First-principles data

| formula | space group | system | measured | method | remark | result |
|---|---|---|---|---|---|---|
| SbAsP<sub>2</sub> | P1, #1 | two-dimensional crystal, number of layers: 4 | - | PBE+D3 | doubtful | workfunction 3.80 eV |
| (111) Cu3Au-type HfRh<sub>3</sub> surface | - | 9.0-Å-thick slab | - | r2SCAN meta-GGA | - | density of electronic states g(E) within roughly 0.2 eV on either side of the Fermi level 0.933 states/eV per atom |
| NbMoN<sub>2</sub> | P-6m2, #187 | neutral molybdenum on the niobium site, pure-element reservoirs, 48-atom supercell | - | r2SCAN meta-GGA | - | defect formation enthalpy ΔH<sub>f</sub> 1.81 eV |
| Pb<sub>2</sub>CGe | R3m, #160 | - | - | DFT (PBE) | - | density of electronic states g(E) within roughly 0.2 eV on either side of the Fermi level 0.269 states/eV per atom; Fermi velocity averaged over the Fermi surface 5.508 10⁵ m/s |
| InGaAl2O6 | Cm | - | - | DFT (PBE) | - | computed bandgap 2.68 eV |
| ordered Si<sub>2.5</sub>Ge<sub>0.5</sub>C<sub>2</sub> | Cm, #8 | neutral carbon vacancy (site 2 of 2), pure-element reservoirs, 30-atom supercell | - | DFT (PBE) | - | defect formation enthalpy ΔH<sub>f</sub> 3.23 eV |
| vacancy-ordered double perovskite Rb2SnCl6 | Fm-3m | - | optical gap = 4.42 eV (powder, diffuse reflectance) | DFT (PBE) | - | computed widest band gap in the vicinity of the Fermi level 2.510 eV; computed occupied-unoccupied gap 2.510 eV |
| LaTaO<sub>4</sub> | P2/c, #13 | - | - | DFT (PBE) | - | heat of formation -3.27 eV atom⁻¹ |
| (100) NaGa<sub>4</sub> surface | I4/mmm, #139 | 6.3-Å-thick slab | - | r2SCAN meta-GGA | doubtful | density of electronic states g(E) within roughly 0.2 eV on either side of the Fermi level 0.469 states/eV per atom |
| ordered InSe<sub>0.5</sub>S<sub>0.5</sub> | P-3m1, #164 | two-dimensional crystal, 1-layer | - | r2SCAN+D3(BJ) | - | computed bandgap 2.20 eV |
| As<sub>2</sub>Sb<sub>2</sub>SeTe<sub>5</sub> | Pm, #6 | - | - | PBEsol+D3(BJ) | - | volume per atom 27.7 Å³/atom |
| Ge3H | - | sheet, with Cl for the outermost H | - | DFT (PBEsol) | - | IP 5.86 eV |
| orthorhombic PtSi | Pnma, #62 | - | a = 5.595, b = 3.603, c = 5.932 Å (diffraction, on the paper's own axes), density = 12.4 g/cm³ (orthorhombic, 298 K) | DFT (PBE) | - | a-axis lattice constant 5.655 angstrom; b-axis lattice constant 3.628 angstrom; unit-cell edge length c 5.992 angstrom; mass per unit volume 12.06 g/cc; average distance from each atom to its closest neighbor 2.438 angstrom; minimum atomic pair distance r<sub>min</sub> 2.438 angstrom |
| Zr<sub>4</sub>CN<sub>3</sub> | Pm-3m, #221 | neutral carbon on the nitrogen site, cell size N<sub>atoms</sub> = 32 | - | DFT (PBEsol) | - | avg. 1NN radial relaxation around the defect (+ outward, − inward) -0.013 angstrom; maximum host-atom displacement 0.019 angstrom |
| ZnCdRh<sub>4</sub>O<sub>8</sub> | F-43m, #216 | - | - | DFT-LDA | - | volume per atom 11.2 Å³/atom |
| Pb<sub>4</sub>Hf<sub>2</sub>ZrSnO<sub>12</sub> | Amm2, #38 | - | - | SevenNet-0 (machine-learned potential) | - | largest normal-mode wavenumber at the simulation cell's Brillouin-zone center 781.2 cm^-1 |
| (101) Ni<sub>2</sub>B surface | I4/mcm, #140 | 6.4-Å-thick slab | - | DFT (PBEsol) | - | surface formation energy 2.68 J/m^2 |
| Al4PSb3 | I-42m | - | - | r2SCAN meta-GGA | doubtful: it includes the strain energy of another functional's geometry | heat of formation -0.37 eV atom⁻¹ |
| (11-20) Ga<sub>2</sub>AlP<sub>3</sub> surface | P3m1, #156 | 3.9-Å-thick slab | - | DFT-LDA | - | IP 5.92 eV |
| NaLiAl2Se4 | C2221 | (010) surface, 9.6 Å film | - | r2SCAN+rVV10 | - | electron affinity χ 3.44 eV |
| SrRuO<sub>3</sub> | Cmcm, #63 | substitutional nitrogen on the oxygen site (5-fold site), 8.33% N-doped | - | DFT (PBEsol) | - | a-axis lattice constant 3.177 angstrom; b-axis lattice constant 10.12 angstrom; unit-cell edge length c 7.410 angstrom; doped-site bond distance d<sub>avg</sub>, averaged over the 2 nearest neighbours 1.857 angstrom; volume change per atom 0.717 % |
| antifluorite Mg<sub>2</sub>Ge | Fm-3m, #225 | - | Debye temperature = 492 K (from elastic constants measured by sound velocities at 80-300 K) | DFT (PBE) | - | longitudinal sound velocity v<sub>l</sub> (polycrystalline) 5.940 km/s; speed of sound (shear waves, polycrystal) 3.752 km/s; Debye temperature from elastic constants 438.8 K |
| ordered Sn<sub>0.375</sub>Si<sub>0.125</sub>Ge<sub>0.5</sub> | P-43m, #215 | - | - | DFT (PBEsol) | - | density of electronic states g(E) within roughly 0.4 eV on either side of the Fermi level 0.062 states/eV per atom; ΔH<sub>mix</sub> relative to SiGe (F-43m) and SnGe (F-43m) 28.68 meV per atom |
| β-Si3N4 | P63/m | (0001) surface, 5.8 Å film | Si3N4 (amorphous): electron affinity = 2.1 eV | DFT-LDA | - | electron affinity χ 4.11 eV |
| GeSi<sub>2</sub>N<sub>4</sub> | Cc, #9 | neutral nitrogen vacancy (site 3 of 4), cell size N<sub>atoms</sub> = 28 | - | RPBE | - | computed widest band gap in the vicinity of the Fermi level 1.166 eV; computed occupied-unoccupied gap 0.409 eV |
| (100) LaGeSn surface | I-4m2, #119 | 8.7-Å-thick slab | - | DFT (PBE) | - | surface formation energy 0.66 J/m^2 |
| SnSi5 | I-4m2 | Bi substituting for Sn, 1 in 5 | - | MACE-MPA-0 (machine-learned potential) | - | energy of substitution 0.82 eV |
| Fe | I4/mmm, #139 | - | Fe (γ, Fm-3m): ordered moment = 0.7 μB (for Fe, neutron diffraction) | r2SCAN meta-GGA | - | density of electronic states g(E) within roughly 0.4 eV on either side of the Fermi level 1.068 states/eV per atom; largest single-site spin moment (m<sub>max</sub>) 2.415 μ_B |
| (010) Ti<sub>4</sub>CN<sub>3</sub> surface | C2/m, #12 | 4.5-Å-thick slab | - | DFT (PBEsol) | - | density of electronic states g(E) within roughly 0.2 eV on either side of the Fermi level 0.419 states/eV per atom |
| tetradymite-type Bi<sub>2</sub>Te<sub>2</sub>Se | R-3m, #166 | two-dimensional crystal, number of layers: 3 | - | r2SCAN+D3(BJ) | - | cleavage energy E<sub>cl</sub> 0.31 J/m^2 |
| Mg<sub>2</sub>SnSiN<sub>4</sub> | I-4, #82 | - | - | PET-OMAD-S (machine-learned potential) | - | bulk modulus B<sub>0</sub> 147 GPa |
| ordered W<sub>0.5</sub>Mo<sub>0.5</sub>O<sub>3</sub> | Pmn2<sub>1</sub>, #31 | two-dimensional crystal, 1-layer | - | DFT-LDA | - | directionally averaged hole effective mass (harmonic mean) 1.158 mₑ |